{"formula": "Mg5STe4", "sg": "R3m", "xc": "r²SCAN", "V/N [Å³ per atom]": 31.4}
{"formula": "half-Heusler ZrIrAs", "xc": "GGA-PBEsol", "V/N [Å³ per atom]": 18.8}
{"formula": "MgMoRu2", "sg": "P4/mmm", "xc": "MS-PBEl", "V/N [Å³ per atom]": 14.9}
{"formula": "L12 TaIr3", "xc": "vdW-DF-cx", "V/N [Å³ per atom]": 14.7, "experimental value": "volume = 14.67 Å³/atom (diffraction)"}
{"formula": "B4P2AsSb", "sg": "Amm2", "case": "at 2.5 GPa", "xc": "SCAN+rVV10", "V/N [Å³ per atom]": 13.3}
{"formula": "AgIn2SbTe2", "sg": "I-4m2", "xc": "r²SCAN", "V/N [Å³ per atom]": 34.5}
{"formula": "SnSi7", "sg": "I-42m", "xc": "r²SCAN", "V/N [Å³ per atom]": 21.6}
{"formula": "ZrPt8", "sg": "I4/mmm", "xc": "GFN1-xTB (tight binding)", "V/N [Å³ per atom]": 18.0}
{"formula": "TaSiAs", "sg": "P4/nmm", "xc": "r²SCAN", "V/N [Å³ per atom]": 16.1, "experimental value": "volume = 16.03 Å³/atom (diffraction)"}
{"formula": "Te4As3PI4", "sg": "P3m1", "case": "+0.8% uniaxial strain along [1-100]", "xc": "rVV10", "V/N [Å³ per atom]": 32.5}
{"formula": "Au2AgZn", "sg": "P4/mmm", "case": "at 6 GPa", "xc": "BLYP", "V/N [Å³ per atom]": 17.2}
{"formula": "Al4N3As", "sg": "Cm", "xc": "GGA-PBEsol", "V/N [Å³ per atom]": 13.0}
{"formula": "Co3Pt6Cu2Ni", "sg": "C2/m", "xc": "MACE-MPA-0 (machine-learned potential)", "V/N [Å³ per atom]": 13.8}
{"formula": "TaNb2Mo3", "sg": "Cmmm", "xc": "HSE", "V/N [Å³ per atom]": 16.5}
{"formula": "HfZn5", "sg": "Cmmm", "xc": "r²SCAN", "V/N [Å³ per atom]": 15.4}
{"formula": "PdNiP", "sg": "P-62m", "xc": "HSE", "V/N [Å³ per atom]": 12.3}
{"formula": "In3Al3As2Sb4", "sg": "P3m1", "xc": "SOGGA11", "V/N [Å³ per atom]": 30.1}
{"formula": "InAl5N4As2", "sg": "R3", "case": "+0.8% biaxial strain in the (0001) plane", "xc": "DFT-LDA", "V/N [Å³ per atom]": 15.6}
{"formula": "wurtzite ZnTe", "sg": "P63mc", "case": "+1.5% uniaxial strain along [11-20]", "xc": "r²SCAN", "V/N [Å³ per atom]": 28.8, "experimental value": "unstrained ZnTe (P63mc): volume = 27.59 Å³/atom (diffraction)"}
{"formula": "BaPbBO3Br", "sg": "P3", "xc": "DFT-LDA", "V/N [Å³ per atom]": 21.1}
{"formula": "Ga4Bi3Sb", "sg": "P-43m", "xc": "r²SCAN", "V/N [Å³ per atom]": 31.2}
{"formula": "wurtzite silicon carbide", "xc": "PET-OMAD-S (machine-learned potential)", "V/N [Å³ per atom]": 10.4, "experimental value": "volume = 10.34 Å³/atom (diffraction)"}
{"formula": "Ru4AlGe3", "sg": "Im-3m", "xc": "GGA-PBEsol", "V/N [Å³ per atom]": 13.3}
{"formula": "GaAl2P3", "sg": "Imm2", "case": "at 2 GPa", "xc": "r²SCAN", "V/N [Å³ per atom]": 20.0}
{"formula": "Ga6PAs4Sb", "sg": "Pmm2", "xc": "GGA-PBEsol", "V/N [Å³ per atom]": 23.1}
{"formula": "FePdPt2", "sg": "P4/mmm", "case": "-0.75% uniaxial strain along [110]", "xc": "EAM (force field)", "V/N [Å³ per atom]": 13.8}
{"formula": "MgZrGa6", "sg": "P4/mmm", "xc": "r2SCAN+D3(BJ)", "V/N [Å³ per atom]": 16.8}
{"formula": "Ag2ZnGeS4", "sg": "Pc", "xc": "r²SCAN", "V/N [Å³ per atom]": 21.5}
{"formula": "Hg4Zn4Se3S5", "sg": "P1", "xc": "HSE", "V/N [Å³ per atom]": 23.9}
{"formula": "beta-zirconium monosilicide", "xc": "GGA-PBEsol", "V/N [Å³ per atom]": 17.2, "experimental value": "volume = 17.49 Å³/atom (diffraction)"}
{"formula": "rubidium oxide", "sg": "P-3m1", "xc": "GGA-PBEsol", "V/N [Å³ per atom]": 33.2, "experimental value": "Rb2O (Fm-3m): volume = 25.52 Å³/atom (diffraction)"}
{"formula": "LaFe2Ga2", "sg": "I4/mmm", "xc": "MACE-MPA-0 (machine-learned potential)", "V/N [Å³ per atom]": 18.4}